Crystal; Symmetry; Case; Theory; Remark; Volume [Å³ per atom]; experiment
Mg3Nb6O11; P-3m1; (0001) plane strained biaxially by -0.75%; HSE06; -; 12; unstrained Mg3Nb6O11 (P-3m1): volume = 11.80 Å³/atom (diffraction)
HfPdSb; P-62m; (0001) plane strained biaxially by -0.5%; CHGNet 0.3.0 (machine-learned potential); -; 19; -
Al3Cu3Ru4; Cm; (001) plane strained biaxially by +1.6%; PBEsol; -; 13; -
AgGe2Te3; C2/c; -; MACE-MPA-0 (machine-learned potential); -; 26; -
HfZr2PdNi3Sb4; Pm; -; r2SCAN; -; 19; -
CoNbTa2Zr2; C2/m; -; r2SCAN; -; 19; -
Sr2BiSbO6; R-3; at 4 GPa; PET-MAD-S 1.6 (machine-learned potential); -; 14; -
HgMgS4Zn2; I-4; -; PET-MAD-S 1.6+D3(BJ) (machine-learned potential); -; 21; -
C4H5N3O2; P1; at a pressure of 2 GPa; rVV10; -; 8; C4H5N3O2 (P1) at ambient pressure: volume = 9.69 Å³/atom (105 K, diffraction)
NbTe4; P4/mcc; +1.5% biaxial strain in the (100) plane; r2SCAN; -; 31; unstrained NbTe4 (P4/mcc): volume = 27.67 Å³/atom (diffraction)
TlAgMnSnCl6; R3; -; MACE-MPA-0 (machine-learned potential); -; 28; -
γ-NOTa; -; (100) plane strained biaxially by -1.6%; MACE-MPA-0 (machine-learned potential); -; 14; unstrained NOTa (C2/m): volume = 13.51 Å³/atom (diffraction)
AgFe2Ru9; P4/mmm; -; PBEsol; -; 13; -
FeMnNiPt; P4mm; -; PBEsol; not the ground state; 13; -
Cu4TaV3; Pmm2; -; PBEsol; -; 13; -
Y2WMoSi2C; Cm; -1% uniaxial strain along [001]; SOGGA11; -; 18; -